When VCo (space group Pm-3m, no. 221) is calculated with PET-OMat-S (machine-learned potential), the formation energy from the elements is -0.09 eV per atom.
When LaYIn2Sc4Te4 (space group I4mm, no. 107) is calculated with vdW-DF2 (remark: doubtful: the cell and its end members may not have kept one structure), the enthalpy of mixing ΔH_mix from the P4mm end members YInSc2Te2 and LaInSc2Te2 is 1.429 meV/atom.
We ran DFT-PBEsol on Ca3PBr3 (space group Pm-3m, no. 221) and found that its calculated minimum direct band gap is 1.503 eV.
We ran DFT (LDA) on NbMo2Si6 (space group C222, no. 21) (-2% (001) biaxial strain) and found that its DOS within ~0.2 eV of EF is 0.305 states/eV per atom.
We ran r²SCAN+rVV10 on ZrNi2Zn3 (space group P6/mmm, no. 191) and found that its DOS within ~0.2 eV of EF is 0.624 states/eV per atom.
We ran DFT (r2SCAN) on V2Ru3Zn (space group P4/mmm, no. 123) and found that its mass density is 9.746 g/cm^3, its ⟨dNN⟩ is 2.543 angstrom and its average distance from Zn to its 14 nearest neighbors is 2.785 angstrom.
When MgSc2O4 (space group Cmce, no. 64) is calculated with DFT (r2SCAN), the me* is 1.18 m_0.
We ran optPBE-vdW on B2 KH (-1.2% (001) biaxial strain) and found that its E_strain is 1.219 meV/atom and its average in-plane stress (tensile positive) is -0.679 GPa.
We ran hybrid DFT (HSE06) on CsScS2 (space group P63/mmc, no. 194) (ε_[1-100] = -4.5%, uniaxial) and found that its calculated band gap is 2.35 eV.
We ran PET-OMat-S (machine-learned potential) on Sn4S7Se (space group R3m, no. 160) (at a pressure of 3 GPa) and found that its volume is 23.1 A^3/atom.
We ran DFT-PBEsol on TiFeO3 (space group Amm2) (remark: without LO-TO splitting) and found that its highest-frequency Γ mode without LO–TO splitting is 643 cm^-1. Experimentally, TiFeO3 (ilmenite, R-3) has a highest zone-centre phonon of 681.7 cm⁻¹ (300 K, Raman spectroscopy).
We ran DFT-PBEsol on Mg4Cd3O7 (space group I4/mmm, no. 139) and found that its calculated minimum direct band gap is 1.106 eV.
We ran DFT (r2SCAN) on CrNiSe2 (space group P-31m) (on the lattice of TiCrSe2) (remark: doubtful; without LO-TO splitting) and found that its highest-frequency Γ mode without LO–TO splitting is 205 cm^-1.
When Mg5HgS2Te4 (space group P3m1, no. 156) is calculated with hybrid DFT (HSE06), the formation energy from the elements is -1.03 eV per atom.
When BaMg2AgGe (space group I4mm, no. 107) is calculated with DFT-PBEsol, the c-axis resistivity scaling figure of merit (ρ0λ) is 17.84 10⁻¹⁶ Ω m².
We ran DFT (r2SCAN) on MoTiSiGe3 (space group C2, no. 5) and found that its volume is 15.0 A^3/atom.